Benchmark for FePt2Cu (P4/mmm)

Lattice constant a. In the lab it is 3.891 Å (X-ray diffraction). Calculations give 3.895 Å with DFT-PBEsol and 2.764 Å with DFT-r2SCAN.

Lattice constant c. Measurements give 3.577 Å (tulameenite) and 3.585 Å (tulameenite). Calculations give 7.165 Å with DFT-r2SCAN and 3.544 Å with DFT-PBEsol.

Density. In the lab it is 15.62 g/cm³ (tulameenite, calculated from X-ray cell), 14.9 g/cm³ (tulameenite) and 15.21 g/cm³ (tulameenite). Calculations give 15.46 g/cm³ with DFT-r2SCAN, 15.64 g/cm³ with r2SCAN+rVV10 and 15.74 g/cm³ with DFT-PBEsol.